BaAlGeH (P3m1) (-1.6% uniaxial strain along [0001]) was studied in DFT (PBEsol), where its calculated energy gap equals 0.6 eV.

Within r2SCAN meta-GGA, Ni₂Si (I4/mmm) (lattice fixed to that of Pt₂Si) is found to have a calculated energy gap of 0.0 eV. As measured, unstrained Ni2Si (Pnma) has a band gap of 0 eV (metallic, no gap).

Within HSE06@PBE, CaZn₂P₂ (P-3m1) (-3% uniaxial deformation along [0001], cell otherwise fixed) is found to have a calculated energy gap of 1.4 eV.

GaBNAs (P-6m2) was studied in DFT-LDA, where its calculated energy gap equals 0.0 eV.

Within HSE06@PBE, defect chalcopyrite ZnGa₂Te₄ (lattice fixed to that of CdGa₂Te₄) is found to have a calculated energy gap of 1.7 eV. Experimentally, unstrained ZnGa2Te4 (defect chalcopyrite, I-4) has a band gap of 1.35 eV (298 K).

Within DFT-LDA, 3R-CaSi₂ (R-3m) (+2.4% uniaxial deformation along [1-100], cell otherwise fixed) is found to have a calculated energy gap of 0.0 eV. When unstrained CaSi2 (3-layer polytype, R-3m) is measured, the band gap is 0 eV (metallic, no gap).

Within DFT (PBE), Sr₂TeO (P4/mmm) is found to have a calculated energy gap of 1.4 eV.

Within PBE+D4, SrMg₂As₂ (P-3m1) (lattice fixed to that of CaMg₂As₂) is found to have a calculated energy gap of 1.1 eV.

fcc Ca (Fm-3m) was studied in WC, where its calculated energy gap equals 0.0 eV. Experimentally, it has a band gap of 0 eV (a metal, no gap).

Within vdW-DF-cx, Ti₂HfCN₂ (I4/mmm) is found to have a calculated energy gap of 0.0 eV.

ZnGeN2 (R-3m) (+1% biaxial strain in the (0001) plane) was studied in PBE+U, where its calculated energy gap equals 0.7 eV. In experiments on unstrained ZnGeN2 (Pna21), the band gap is 3.4 eV (direct).

Rb2BrF (P4/mmm) was studied in DFT (PBEsol), where its calculated energy gap equals 4.3 eV.

CuGaS2 (R-3m) was studied in vdW-DF-cx, where its calculated energy gap equals 0.6 eV. Experimentally, CuGaS2 (chalcopyrite, I-42d) has a band gap of 2.5 eV.

ZB InP was studied in r2SCAN meta-GGA, where its calculated energy gap equals 1.0 eV. Experiment gives it a band gap of 1.35 eV (cubic (-43m)).

BaTiF6 (R-3m) was studied in GW (G0W0 from PBE), where its calculated energy gap equals 8.1 eV.

Within HSE06 hybrid DFT, parascandolaite (KMgF₃) is found to have a calculated energy gap of 9.5 eV.

Within GW (G0W0 from PBE), zincblende GaP ((001) biaxial strain, ε = -2.4%) is found to have a calculated energy gap of 1.8 eV. Experimentally, GaP (F-43m) has a band gap of 2.25 eV (p-type).

anatase TiO₂ was studied in DFT-LDA, where its calculated energy gap equals 2.0 eV. When it is measured, the band gap is 3.2 eV (anatase).

Within DFT (PBEsol), TiSiC2 (P3m1) (+1.5% uniaxial strain along [11-20]) is found to have a calculated energy gap of 1.0 eV.

stishovite (SiO₂) was studied in TASK, where its calculated energy gap equals 7.8 eV. In the lab, it shows an optical gap of 8.75 eV (single crystal, 290 K, optical absorption threshold).

Within DFT (PBEsol), Cs₂SnBr₂Cl₄ (I4/mmm) is found to have a calculated energy gap of 2.0 eV.

Within GW (G0W0 from PBE), wurtzite GaN (P63mc) (-2.25% biaxial strain in the (0001) plane) is found to have a calculated energy gap of 3.2 eV. As measured, unstrained GaN (P63mc) has a band gap of 3.39 eV (300 K).

Within AM05, hcp Sr is found to have a calculated energy gap of 0.0 eV. Measurements on Sr (phase not stated) find a band gap of 0 eV (metallic, no gap).

half-Heusler ZrNiSn (F-43m) was studied in PBEsol0, where its calculated energy gap equals 1.2 eV. Measurements on ZrNiSn (F-43m) find a band gap of 0.46 eV (activation of high-temperature resistivity).

TiCuAl₂ (P-6m2) was studied in r2SCAN meta-GGA, where its calculated energy gap equals 0.0 eV.

Within DFT (PBEsol), B1 ZrN (under an applied pressure of 7.5 GPa) is found to have a calculated energy gap of 0.0 eV. When ZrN (Fm-3m) at ambient pressure is measured, the band gap is 0 eV (a metal, no gap).

Within DFT (PBEsol), monoclinic LaNbO₄ (under an applied pressure of 4 GPa) is found to have a calculated energy gap of 3.6 eV. In experiments on LaNbO4 (monoclinic fergusonite, C2/c) at ambient pressure, the band gap is 4.35 eV (powder, UV-vis diffuse reflectance).

Within GW (G0W0 from PBEsol), BN (Fmm2) is found to have a calculated energy gap of 4.9 eV. Experiment gives BN (h-BN, P63/mmc) a band gap of 5.97 eV (approximate).

wurtzite AlN ((0001) biaxial strain, ε = -1.2%) was studied in HSE06 hybrid DFT, where its calculated energy gap equals 5.7 eV. In experiments on unstrained AlN (wurtzite, P63mc), the band gap is 6.2 eV (300 K, direct).

Within DFT (PBEsol), AuCu3-type ScIn₃ (Pm-3m) (lattice fixed to that of YIn₃) is found to have a calculated energy gap of 0.0 eV.

Within r2SCAN+D3(BJ), rhombohedral Al4C3 (R-3m) is found to have a calculated energy gap of 1.7 eV. Measurements on Al4C3 (R-3m) find a band gap of 2.3 eV (single crystal, optical absorption).

rocksalt LaSe ((001) biaxial strain, ε = +1%) was studied in r2SCAN meta-GGA, where its calculated energy gap equals 0.0 eV. Experiment gives unstrained LaSe (NaCl type, Fm-3m) a band gap of 0 eV (a metal, no gap).